According to PET-OMAD-S (machine-learned potential), V_Si^{0} in CaF2-type CoSi2 (supercell size: 24 atoms, chemical potential limit: Si-rich) has an energy of formation of 2.78 eV. According to MACE-MPA-0 (machine-learned potential), Pb3GeSi8 (Cm) has a heat of formation of 0.28 eV/atom. According to PBE+D3(BJ), V_Cl^{0} in CaCH2O3Cl (C2/m) (32-site supercell) has a net magnetic moment of the simulation cell (spin only) of 1 Bohr magnetons and a maximum spin magnetic moment on a single atom of 0.060 Bohr magnetons. According to PBE+D3(BJ), Sn_i^{0} in α-SnO (P4/nmm) (32-site supercell) has a maximum atomic displacement in the host lattice of 0.803 angstrom. At the MACE-MPA-0 (machine-learned potential) level, Al substituting for Si in TiMoSi (Ima2) (1 in 8) shows a substitution energy of 1.23 eV. In experiments on In0.5Al0.5N (alloy, wurtzite, P63mc), the optical gap is 2.56 eV (film, sputtered on sapphire, degenerate n-type 10^20-10^21 cm-3, Burstein-Moss shifted). According to DFT (r2SCAN), O_N (next to 3 Al and 1 In) in ordered In0.5Al0.5N (Pmn21) (O doping level: 12.5%) has a calculated largest eigenvalue gap in the neighborhood of the Fermi level of 0.790 eV and a calculated E_LUMO − E_HOMO of 0.000 eV. At the PET-OMat-S (machine-learned potential) level, the (001) surface of CrFe2 (Fmmm) (17.8 Å film) (remark: not the ground state) shows a γ_surf of 2.55 J/m^2. According to DFT (PBEsol), a neutral Pt vacancy in Sr2PtAgAs2 (P-6m2) (24-atom cell) has an average outward relaxation of the first-neighbor shell around the defect of 0.089 angstrom and a maximum atomic displacement in the host lattice of 0.089 angstrom. At the r²SCAN+D3(BJ) level, Cd_In in a sheet of ordered In0.5Ga0.5O (Cd doping level: 25%) shows a calculated largest eigenvalue gap in the neighborhood of the Fermi level of 0.724 eV and a calculated E_LUMO − E_HOMO of 0.000 eV. According to PW91, a (10-10)-oriented surface of anti-NiAs-type NbN (d_slab = 10.3 Å) has a near-Fermi-level density of states (DOS, window half-width ≈ 0.2 eV) of 0.520 states/eV per atom. Experimentally, Ge (Fd-3m) has a volume of 22.64 Å³/atom (298 K, diffraction). According to DFT (LDA), 4H-Ge (P63/mmc) has a volume of 21.8 Å³ per atom. As measured, SrTiO3 (Pm-3m) has a volume of 11.91 Å³/atom (diffraction). According to SevenNet-l3i5 (machine-learned potential), SrTiO3 (R3m) has a volume of 12.4 Å³ per atom. According to PBE+D3(BJ), WVS4 (P-6m2) has a near-Fermi-level density of states (DOS, window half-width ≈ 0.4 eV) of 0.294 states/eV per atom, a near-EF spin polarization of -20.16 %, a polycrystalline shear modulus in the Voigt-Reuss-Hill approximation of 41.88 GPa, a Hill Young's modulus EH of 101.9 GPa, a C11 of 218.6 GPa and a C12 of 49.85 GPa. According to DFT (r2SCAN), H_i^{0} in Ga2AlN3 (P63mc) (48-atom cell, chemical potentials of the pure elements) (remark: doubtful: it includes the strain energy of another functional's geometry) has an energy of formation of 3.40 eV. At the SevenNet-l3i5 (machine-learned potential) level, a (100)-oriented surface of HgSO4 (Pmn21) (d_slab = 13.1 Å) shows a γ_surf of 0.21 J/m^2. At the DFT (PBE) level, a (11-20)-oriented surface of ordered Ga0.5In0.5Sb (P3m1) (d_slab = 4.5 Å) shows an EA of 3.71 eV.